First-principles data

## body-centered tetragonal indium metal, +3% [001] uniaxial strain
TM results
theoretical energy band gap: 0.00 eV
measured: unstrained In (I4/mmm): band gap = 0 eV (a metal, no gap)